At the optB86b-vdW level, Ni₂TiAl [No. 225] shows a spin moment of Ni of 0.00 μB.

According to PBE+D3, LaNi12B6 [Cmc21] has a spin moment of Ni of 0.00 μB.

At the r2SCAN level, nickel tungstate [No. 13] shows a spin moment of Ni of 1.64 μB. When it is measured, the ordered moment is 2.25 μB (for Ni, by neutron diffraction, on a single crystal).

According to AM05, antiperovskite MgNi₃C has a spin moment of Ni of 0.00 μB.

At the LAK level, Ni₂Mo₃O₈ [No. 186] shows a spin moment of Ni of 1.69 μB. Experiment gives it an ordered moment of 1.47 μB (hexagonal, polar honeycomb M2Mo3O8 type, single crystal, for Ni, 2 K, single-crystal neutron diffraction).

At the r2SCAN0 level, Ni₂VGa [No. 225] shows a spin moment of Ni of 1.08 μB and a spin moment of V of 1.94 μB.

At the HSE06 level, γ-nickel orthosilicate shows a spin moment of Ni of 1.72 μB. Experimentally, Ni2SiO4 (Pnma) has an ordered moment of 2.03 μB (for Ni, 2 K, neutron powder diffraction).

According to r2SCAN, CdCl2-type nickel chloride [No. 166] has a spin moment of Ni of 1.60 μB. Experiment gives NiCl2 (R-3m) an ordered moment of 2.11 μB (CdCl2 type, for Ni).